DFT results

We ran DFT-PBE on SnZrO3 [Pm-3m] (external pressure of 5 GPa) and found that its calculated smallest direct gap is 1.734 eV.
We ran hybrid DFT (HSE06) on ordered Sn0.5Si0.5O2 [Cmmm] (biaxial ε_∥ = -0.75%, (001) plane) and found that its calculated smallest direct gap is 3.821 eV.
We ran GW (G0W0@PBE) on HfSnS4 [P-3m1] and found that its calculated smallest direct gap is 2.511 eV.
We ran hybrid DFT (HSE06) on Si2N2O [Cmc21] (+2% uniaxial strain along [100], other dimensions held) and found that its calculated smallest direct gap is 6.209 eV.
We ran HSE06@PBE on scheelite hafnium germanate and found that its calculated smallest direct gap is 5.951 eV.
When Si3N4 (γ, spinel, Fd-3m) at ambient pressure is measured, the band gap is 5.05 eV. When γ-Si3N4 [Fd-3m] (at 4.5 GPa) is calculated with HSE06@PBE, the calculated smallest direct gap is 4.827 eV.
We ran DFT-PBE on β-zinc pyrovanadate (at the lattice parameters of Zn2As2O7) and found that its calculated smallest direct gap is 2.353 eV.
We ran MS2 on TaVO5 [P2/m] (at the lattice parameters of TaNbO5) and found that its calculated smallest direct gap is 0.572 eV.
We ran r2SCANh on GeSi5 [I-4m2] (biaxial ε_∥ = -0.5%, (110) plane) and found that its calculated smallest direct gap is 1.185 eV.
When SnGeSiN4 [Pm] (biaxial ε_∥ = -1.5%, (100) plane) is calculated with PBE0@PBE, the calculated smallest direct gap is 3.456 eV.
In the lab, unstrained BaTiO3 (tetragonal, P4mm) shows a smallest direct gap of 3.05 eV (single crystal, 298 K, from k^2 extrapolation, optical absorption edge). When hexagonal barium titanate (+1% uniaxial strain parallel to [0001]) is calculated with DFT-PBE, the calculated smallest direct gap is 1.864 eV.
We ran GW (G0W0@PBE) on ordered CuGa0.5Al0.5O2 [P-3m1] and found that its calculated smallest direct gap is 3.474 eV.
When K4PbO4 [P-1] is calculated with revTPSS, the calculated smallest direct gap is 2.045 eV.
Experiment gives AlP (F-43m) a smallest direct gap of 3.62 eV. We ran B3PW91 on zinc-blende aluminum phosphide and found that its calculated smallest direct gap is 4.453 eV.
When Sn5Ge3O8 [Cm] (at 0.5 GPa) is calculated with r2SCAN+rVV10, the calculated smallest direct gap is 1.962 eV.
We ran DFT (LDA) on K5AgS3 [P-62m] (+1.5% biaxial strain in the (0001) plane) and found that its calculated smallest direct gap is 0.993 eV.
We ran HSE06@PBE on NaBaZrBiO6 [F-43m] ((001) plane strained biaxially by +2.4%, remaining dimensions unchanged) and found that its calculated smallest direct gap is 2.367 eV.
When ordered GeS0.25Te0.25Se0.5 [Pm] is calculated with rVV10, the calculated smallest direct gap is 0.740 eV.
We ran HSE06+D3(BJ) on La2TaSbO8 [Cm] ((010) plane strained biaxially by +2%, remaining dimensions unchanged) and found that its calculated smallest direct gap is 5.065 eV.
When BiSbSTe2 [Pm] is calculated with B3LYP, the calculated smallest direct gap is 1.104 eV.
We ran HSE06@PBE on ordered ZnS0.75Te0.25 [Cm] (external pressure of 6 GPa) and found that its calculated smallest direct gap is 1.936 eV.
We ran DFT-PBE on BaAl2SnO6 [R32] and found that its calculated smallest direct gap is 0.380 eV.
We ran optB88-vdW on CuSbPCl [P3m1] and found that its calculated smallest direct gap is 0.861 eV.
We ran HSEsol on ordered InP0.2As0.8 [Cm] (biaxial ε_∥ = -3%, (001) plane) and found that its calculated smallest direct gap is 0.513 eV.
We ran PBE0@PBE on quartz-type boron phosphate [P3121] and found that its calculated smallest direct gap is 10.44 eV.
We ran PBE+D3(BJ) on a 2D form of ordered InTe0.25Se0.625S0.125 and found that its calculated smallest direct gap is 1.496 eV.
In experiments on unstrained NaTaO3 (orthorhombic, Pnma), the band gap is 4.1 eV (direct). We ran GW (G0W0@PBE) on cubic perovskite sodium tantalate ((001) plane strained biaxially by +3%, remaining dimensions unchanged) and found that its calculated smallest direct gap is 4.145 eV.
We ran DFT (LDA) on ordered In0.5Ga0.5S [P-3m1] (biaxial ε_∥ = -0.75%, (0001) plane) and found that its calculated smallest direct gap is 0.920 eV.
When Zn3S2Se [P3m1] is calculated with HSE06@PBE, the calculated smallest direct gap is 2.639 eV.
When HfSnSe4 [P-3m1] (at 6 GPa) is calculated with hybrid DFT (HSE06), the calculated smallest direct gap is 1.480 eV.
We ran r2SCAN+rVV10 on GaAl5P6 [Pm] and found that its calculated smallest direct gap is 1.860 eV.
Experiment gives YTaO4 (C2/c) an optical gap of 5.0 eV (single crystal, absorption edge from Tauc plots of polarized transmittance). We ran WC on YTaO4 (yttrium tantalate) [Pbcn] and found that its calculated smallest direct gap is 3.379 eV.